Simulation summary

1. C15 Mo2Zr in Fd-3m: r2SCAN0 bulk elastic modulus 212 GPa [expt.: bulk modulus = 200.4 GPa (C15, sample with 5% Mo second phase, 0.7% porosity, ultrasonic velocities)]
2. lithium nickel phosphate (LiNiPO4) in Pnma: BLYP formation enthalpy -1.91 eV/atom
3. rubidium calcium trifluoride (RbCaF3) in Pm-3m: rVV10 elastic constant C33 118 GPa, elastic constant C44 20.1 GPa, elastic constant C66 20.1 GPa
4. CdI2-type TiCl2 in P-3m1: HSE06+D3 (remark: it relaxed far from the starting structure) spin moment per Ti atom 1.49 μ_B
5. bismuth oxyselenide (Bi2O2Se) in I4/mmm: SCAN volume 18.6 A^3/atom [expt.: volume = 18.49 Å³/atom (diffraction)]
6. rock-salt PbSe in Fm-3m: BLYP top Γ-point phonon frequency ν_max with the long-range dipole-dipole (LO-TO) correction 128 cm-1, wavenumber of the LO mode at the zone centre 128 cm-1 [expt.: zone-centre LO phonon = 135 cm⁻¹ (Raman scattering)]
7. skutterudite Ru4LaP12: r2SCAN+D3 lattice parameter along the a axis 8.046 Å [expt.: a = 8.056 Å]
8. Ba in Im-3m: r2SCANh bulk elastic modulus 8 GPa [expt.: bulk modulus = 10.3 GPa (bcc)]
9. SmCsGeSe4 in P2_12_12_1: HSE06 hybrid DFT volume 32.6 A^3/atom [expt.: volume = 31.04 Å³/atom (298 K, diffraction)]
10. Heusler MnRu2Ge: optB88-vdW lattice parameter along the a axis 6.001 Å [expt.: a = 5.985 Å (L21, 298 K)]
11. Al2Fe3Si4 in Cmcm: revTPSS formation enthalpy -0.49 eV/atom
12. La2ZrS5 in Pnma: r2SCANh formation enthalpy -2.35 eV/atom
13. LiNaHSiB3O8 in P2_1/c: MS2 volume 9.8 A^3/atom [expt.: volume = 9.90 Å³/atom (298 K, diffraction)]
14. C15 Al2Ca in Fd-3m: PBEsol, Reuss's bound at 300 K, on the crystal relaxed again in that bulk elastic modulus 56 GPa [expt.: bulk modulus = 47 GPa]
15. cerium(III) vanadate (CeVO4) in I4_1/amd: r2SCAN+U shear modulus (isotropic average) 37.3 GPa, E_iso 101 GPa, isotropic transverse contraction ratio 0.352, elastic constant C11 201 GPa, elastic constant C12 33.8 GPa, elastic constant C13 73.8 GPa
16. cubic caesium lead chloride: optB86b-vdW elastic constant C33 59.7 GPa, elastic constant C44 5.3 GPa, elastic constant C66 5.3 GPa [expt.: C44 = 5.04 GPa (by ultrasound)]
17. La2O2Te in I4/mmm: optB86b-vdW volume 22.0 A^3/atom [expt.: volume = 22.13 Å³/atom (diffraction)]
18. Pd3Si in Pnma: revPBE volume 15.1 A^3/atom
19. lithium metaborate (LiBO2) in P2_1/c: HSE06 hybrid DFT formation enthalpy -2.48 eV/atom [expt.: formation enthalpy = -1032.2 kJ/mol (298.15 K)]
20. EuKPSe4 in P2_1/m: vdW-DF-cx volume 28.1 A^3/atom [expt.: volume = 29.30 Å³/atom (173 K, diffraction)]
21. Ba3ThSe7 in Imm2, on the r2SCAN+rVV10 structure: LC-ωPBE calculated band gap Eg 6.57 eV
22. cubic spinel trigermanium tetranitride: RPBE shear modulus (isotropic average) 151 GPa, E_iso 362 GPa, isotropic transverse contraction ratio 0.198, elastic constant C11 328 GPa, elastic constant C12 136 GPa, elastic constant C13 136 GPa [expt.: shear modulus = 188 GPa (laser ultrasonics)]
23. Ru2Ge3 in P-4c2: r2SCAN meta-GGA lattice parameter along the a axis 5.748 Å, lattice parameter c 9.303 Å [expt.: a = 5.67, c = 9.184 Å (diffraction)]
24. fluorite-type LaH2 in Fm-3m: optB86b-vdW lattice parameter along the a axis 5.629 Å [expt.: a = 5.667 Å (fluorite, X-ray diffraction)]